First-principles data

* Ca3Ga3SbSi2O14 (No. 150): r2SCAN ΔH_f -2.7 eV atom⁻¹
* ZnInAsSe (R3m): r2SCAN+rVV10 magnetization M 0.0 μB/atom
* Bi2O2(SO3) (No. 1), (20-1)-oriented surface: r2SCAN surface formation energy 0.4 J m⁻²
* Ruddlesden-Popper Ba2PbO4 (I4/mmm): QSGW theoretical band gap 3.9 eV [experiment: band gap = 1.45 eV (powder, diffuse reflectance)]
* MnP-type tungsten monophosphide (101) (No. 62): r2SCAN (remark: on (101), with the saddle 0.16 eV below the gas) r2SCAN E_act for surface dissociation of H2O (gas-phase initial state) 0.00 eV
* ZrAsSe (No. 71): r2SCAN magnetization M 0.0 μB/atom
* FeCoP (No. 216): r2SCAN volume per atom 13 Å3/atom
* Y5GaTe4 (10-1) (No. 15): r2SCAN (remark: on (10−1), with the saddle 0.12 eV below the gas) r2SCAN E_act for surface dissociation of NH3 (gas-phase initial state) 0.00 eV
* Cs2GeSb2 (No. 72): HSE06 theoretical minimum direct band gap 1.31 eV, theoretical SOC-corrected band gap 1.07 eV
* AgIrO3 (No. 51): r2SCAN density ρ 9.51 g cm⁻³, signed distance to the hull of all other phases (positive above) 39 meV/atom, total density of states (TDOS) at E_F 0.54 per eV per atom
* Cu6Al5IrTe12 (No. 82): r2SCAN+rVV10 density ρ 5.81 g cm⁻³, signed distance to the hull of all other phases (positive above) 91 meV/atom, cohesive energy per atom 3.67 eV atom⁻¹, total density of states (TDOS) at E_F 0.17 per eV per atom
* CaBi2O4 (I4/mmm): HSE06 theoretical band gap 1.6 eV
* ZrTa2Be2C4 (No. 166): r2SCAN magnetization M 0.0 μB/atom
* Ag2ZnSiS4 (I-4): HSE06 theoretical minimum direct band gap 2.98 eV, theoretical SOC-corrected band gap 2.82 eV [experiment: Ag2ZnSiS4 (Pc): optical gap = 3.28 eV; Ag2ZnSiS4 (monoclinic, Pc): band gap = 3.28 eV (direct)]
* Pt2Ga3 (P-3m1): r2SCAN density ρ 12.12 g cm⁻³, signed distance to the hull of all other phases (positive above) 62 meV/atom, cohesive energy per atom 4.58 eV atom⁻¹, total density of states (TDOS) at E_F 0.29 per eV per atom
* Ta3Ag (C2/m), (001) surface: r2SCAN vacuum work function 3.9 eV